{"compound": "ScSbSeTe2", "space_group": "R3m", "method": "rev-vdW-DF2", "formation energy [eV atom⁻¹]": -0.8}
{"compound": "Ge5Sn3", "space_group": "P3m1", "system": "-1% biaxial strain in the (11-20) plane", "method": "PET-OMat-S (machine-learned potential)", "volume per atom [Å^3/atom]": 28}
{"compound": "InN", "space_group": "P-6m2", "method": "GGA-PBE", "density [g cm⁻³]": 7.941, "average nearest-neighbor distance [Å]": 2.385, "cell length a [Å]": 3.253, "c [Å]": 2.940, "shortest In–X distance (X any atom) [Å]": 2.385, "lab value": "InN (P63mc): density = 6.81 g/cm³ (298 K)"}
{"compound": "Ag3Cu3Sn2", "space_group": "Pmm2", "system": "+1% biaxial strain in the (001) plane", "method": "r2SCAN meta-GGA", "remark": "doubtful", "elastic strain energy [meV per atom]": 0.881}
{"compound": "Mo2Zr3N5", "space_group": "R-3m, rhombohedral", "system": "at 6 GPa", "method": "GGA-PBE", "electronic density of states near the Fermi level (within about 0.2 eV) [states/eV per atom]": 0.480}
{"compound": "ordered W0.75Mo0.25Te2", "space_group": "Pm, monoclinic", "system": "-3% uniaxial strain along [100]", "method": "PBE+D3(BJ)", "electronic density of states near the Fermi level (within about 0.4 eV) [states/eV per atom]": 0.274, "elastic strain energy [meV per atom]": 10.06, "uniaxial stress (tension positive) [GPa]": -4.354}
{"compound": "MoZrTe4", "space_group": "P-6m2, hexagonal", "system": "+1.5% biaxial strain in the (0001) plane", "method": "rev-vdW-DF2", "strain perpendicular to the (0001) plane [%]": -0.956}
{"compound": "In2AlAs3", "space_group": "Cc", "system": "+1% biaxial strain in the (010) plane", "method": "PET-OMAD-S (machine-learned potential)", "volume per atom [Å^3/atom]": 27}
{"compound": "ordered Mg0.5Zn0.5Se", "space_group": "P3m1, trigonal", "method": "GGA-PBEsol", "volume per atom [Å^3/atom]": 24}
{"compound": "EuMg2Sb2", "space_group": "P-3m1", "method": "WC", "magnetic moment per atom [μ_B/atom]": 1.4, "lab value": "saturation moment per atom = 1.4 μB (trigonal CaAl2Si2-type, single crystal, in a saturating field, 1.8 K, isothermal magnetization up to 5.5 T)"}
{"compound": "boron nitride", "space_group": "P-6m2, hexagonal", "system": "+2% biaxial strain in the (0001) plane", "method": "HSE06 hybrid DFT", "calculated band gap E_g [eV]": 5.6, "lab value": "unstrained BN (P-6m2): optical gap = 6.04 eV (deep-UV cryogenic micro-photoluminescence of the exciton)"}
{"compound": "rock-salt zirconium nitride", "space_group": "Fm-3m, cubic", "system": "+1.5% biaxial strain in the (001) plane", "method": "MACE-MPA-0 (machine-learned potential)", "remark": "without LO-TO splitting", "ω_max(Γ) [1/cm]": 417}
{"compound": "ZrLi8O6", "space_group": "R-3, rhombohedral", "system": "at 9 GPa", "method": "GLLB-SC", "calculated E_g^dir [eV]": 8.812}
{"compound": "ordered LiTa0.5Nb0.5O3", "space_group": "R3, rhombohedral", "method": "HSE06+D3(BJ)", "calculated band gap E_g [eV]": 5.0}
{"compound": "ZnS2O5", "space_group": "Pbcn, orthorhombic", "method": "r2SCAN meta-GGA", "formation energy [eV atom⁻¹]": -1.2}
{"compound": "FeSrBaH6", "space_group": "F-43m, cubic", "method": "GGA-PBE", "calculated E_g^dir [eV]": 1.218}
{"compound": "Ge3SSeTe", "space_group": "P3m1", "method": "SevenNet-l3i5 (machine-learned potential)", "remark": "doubtful: it relaxed to a cell whose proportions differ from the given one's by over 8%", "volume per atom [Å^3/atom]": 25}
{"compound": "Cu2SiP2Cl2", "space_group": "Fmm2, orthorhombic", "method": "PET-OMat-S (machine-learned potential)", "formation energy [eV atom⁻¹]": -0.3}
{"compound": "SnMg2PCl3", "space_group": "P4/mmm, tetragonal", "method": "DFT-LDA", "cell length a [Å]": 5.334, "c [Å]": 5.379, "density [g cm⁻³]": 3.306, "average nearest-neighbor distance [Å]": 2.667}
{"compound": "ordered K0.5Na0.5HTe", "space_group": "Pm, monoclinic", "system": "+1.2% uniaxial strain along [010]", "method": "GGA-PBE", "directionally averaged hole effective mass (harmonic mean) [mₑ]": 0.642, "elastic strain energy [meV per atom]": -0.064, "uniaxial stress (tension positive) [GPa]": -0.009}
{"compound": "Ga3In2YSc3N9", "space_group": "P31m, trigonal", "system": "-3% uniaxial strain along [1-100]", "method": "GGA-PBEsol", "mean lateral strain ε_lat [%]": 1.030}
{"compound": "ordered Cd0.5Zn0.5Se", "space_group": "R3m, rhombohedral", "system": "+3% biaxial strain in the (0001) plane", "method": "RPBE", "volume per atom [Å^3/atom]": 29}
{"compound": "InBiSeTe2", "system": "two-dimensional crystal", "method": "r2SCAN meta-GGA", "remark": "doubtful", "CBM depth below vacuum [eV]": 4.9}
{"compound": "Nb2CN", "space_group": "P3m1, trigonal", "method": "GGA-PBEsol", "electronic density of states near the Fermi level (within about 0.2 eV) [states/eV per atom]": 0.684}